crystal; symmetry; case; functional; remark; result; experiment
BaHf4N6; P2_1/m, No. 11; neutral N vacancy, N-rich; DFT (r2SCAN); -; defect formation enthalpy ΔHf 4.1 eV; -
CsZn4P3; P4/mmm; temperature: 300; Boltzmann equation in PET-MAD, on a structure that the potential relaxed and DFT didn't; -; "fractional contribution of the wave-like channel to κph at T = 300 K from the BTE using a machine-learning potential (MLP) 9.65 %; τ_4ph⁻¹/τ_tot⁻¹ for heat-carrying phonons at T = 300 K (machine-learned potential, Boltzmann equation) 8.9 %; Λ at κ_cum/κL = 0.5 (MLP-based phonon BTE, 300 K) 9.3 nm; κL along a at 300 K (MLIP, BTE) 2.01 W/mK; lattice contribution to the thermal conductivity along b at 300 K (Boltzmann transport, ML interatomic potential) 2.01 W/mK; c-axis lattice thermal conductivity at 300 K from the Boltzmann transport equation with a machine-learned potential 0.80 W/mK"; -
TmAu; Cmcm, No. 63; -; DFT (r2SCAN); -; mean formation energy of a set of vacancies 1.69 eV; -
MgHf5N5; C2/m, No. 12; (201) facet; DFT (r2SCAN); -; work function Φ 2.6 eV; -
BiMn2O5; Pbam, No. 55; -; hybrid DFT (HSE06); -; "Heyd–Scuseria–Ernzerhof (HSE06) bulk modulus B 140 GPa; G_HSE06 74 GPa; elastic modulus E at the HSE06 level 190 GPa"; bulk modulus 138 GPa (synchrotron powder XRD in diamond anvil cell)
Sc5SbTe4; R-3m, No. 166; -; r²SCAN+rVV10; -; "G-modulus 40 GPa; Young's modulus E 101 GPa"; -
BaRuO4; P2_1/c, No. 14; -; r²SCAN (on a learned potential's structures, which DFT didn't relax again where its forces were small, with any size correction from that potential's own relaxations); -; interstitial Cu migration barrier along the lowest-energy path 0.647 eV; -
CdBeTe2; Pna2_1, No. 33; In incorporated on the Cd sublattice; r²SCAN+rVV10, against HSE06's band edges; -; "donor ionization energy 1.08 eV; acceptor level position above Ev 1.84 eV; depth of the defect's deepest level from the nearer band edge 1.08 eV"; -
ε-silver vanadium oxide; -; (100) facet; band alignment (HSE06, as a correction to r²SCAN); -; "ΔEc relative to InP (HSE06) -1.57 eV; valence-band discontinuity ΔEv seen by holes from InP (HSE06 hybrid functional) 2.41 eV; HSE06 limiting barrier height from InP at the most stable surface -1.57 eV"; -
Sb14Te13S8; R-3, No. 148; -; r²SCAN+rVV10; -; formation energy per atom -0.2 eV per atom; -
BaZr5O11; P2_1/c, No. 14; -; a learned potential, harmonic, on a structure that the potential relaxed and DFT didn't; -; "minimum optical mode frequency at Γ from a machine-learning force field (MLFF, imaginary modes negative) 50 1/cm; highest Γ-point phonon frequency without LO-TO splitting (machine-learning potential) 813 1/cm; lowest phonon frequency at cell-doubling wavevectors from a machine-learning potential (negative if imaginary) 34 1/cm; MLIP minimum phonon frequency ω_min (negative if imaginary, otherwise 0) 0 1/cm; upper limit of the phonon spectrum predicted by an ML potential 856 1/cm; first moment of the normalised phonon DOS from a machine-learned potential 351 1/cm"; -
Co25Ru4; I-43m, No. 217; dilute W impurity; DFT (r2SCAN); -; "solution energy of W 0.08 eV; solution enthalpy ΔH_sol of W at the solid solubility limit 0.39 eV; volume change per W solute atom 2.2 Å^3"; -
KSrNb2O6; P4/mmm, No. 123; -; DFT (r2SCAN); -; "decomposition energy ΔEd (compound minus competing phases) -19 meV/atom; density of states at the Fermi level 0.19 per eV per atom"; -
PbTcO3; Fd-3m; -; DFT (r2SCAN); -; "volumetric mass density 8.41 g cm⁻³; decomposition energy ΔEd (compound minus competing phases) 35 meV/atom; atomization energy per atom 5.00 eV per atom; density of states at the Fermi level 0.20 per eV per atom"; -
Ag8Zn3NiSc4F28; P-1, No. 2; (101) facet; DFT (r2SCAN); -; surface energy σ 0.5 J m-2; -
Zr3Pd15Si2; P4/mmm, No. 123; -; DFT (r2SCAN); -; total magnetic moment per atom 0.0 Bohr magnetons per atom; -
Nb3SnC2; P6_3/mmc, No. 194; -; DFT (r2SCAN); -; total magnetic moment per atom 0.0 Bohr magnetons per atom; -
Zr2PtSi2; Immm; -; DFT (r2SCAN); -; atomic volume 17 Å^3/atom; -
Ti3VC4; Cmmm, No. 65; -; DFT (PBEsol); -; compression modulus 284 GPa; -
SrGe(PO4)2; C2/c; -; an optimally tuned hybrid (PBE-based, with a spin-orbit correction); -; calculated direct–fundamental bandgap difference (optimally tuned hybrid functional) 0.24 eV; -
Bi2O2(SO4); C2/c, No. 15; (10-1) facet; band alignment (HSE06, as a correction to r²SCAN+rVV10); about 0.9 eV less on a face of like energy; HSE06 electron injection barrier from rutile TiO2 at the most stable facet 2.48 eV; -
honeycomb sodium iridate; -; -; DFT (r2SCAN); -; atomic volume 11 Å^3/atom; -
Ho2SeI2; R-3m; -; r²SCAN+D4; -; formation energy per atom -1.7 eV per atom; -
double perovskite barium indium niobate; -; -; hybrid DFT (HSE06); -; "calculated min. direct gap 5.17 eV; calculated band gap with SOC 5.12 eV"; -
hcp scandium; P6_3/mmc, No. 194; no spin; DFT (r2SCAN); -; atomic volume 25 Å^3/atom; Sc (P63/mmc): volume 24.81 Å³/atom (diffraction)
LaNi2SbO6; P-1, No. 2; (001) facet; r²SCAN+U+rVV10; -; surface energy σ 1.3 J m-2; -
Nb2Cr2C3; R-3m; -; DFT (r2SCAN); -; total magnetic moment per atom 0.0 Bohr magnetons per atom; -
BaGaN; Cmcm; -; DFT (r2SCAN); -; total magnetic moment per atom 0.0 Bohr magnetons per atom; -
In31MoTe16Se32; Cm; -; r²SCAN+rVV10; the magnetic order is undecided; total magnetic moment per atom 0.0 Bohr magnetons per atom; -
Sr16Al24CO48Se3; F-43m, No. 216; -; DFT (r2SCAN); the magnetic order is undecided; "maximum local moment m_max 1.50 Bohr magnetons; saturation magnetic polarisation Js 0.01 T; magnitude of the spin polarization at the Fermi level 100 %"; -
Zr5N6; C2/m, No. 12; Zn interstitial; DFT (r2SCAN); with one Zr atom pushed out of its site, with the framework broken; interstitial zinc binding energy 0.13 eV; -
GdNi5; P6/mmm, No. 191; -; DFT (r2SCAN); -; formation energy per atom -0.3 eV per atom; formation enthalpy -165 kJ/mol (powder, direct synthesis calorimetry)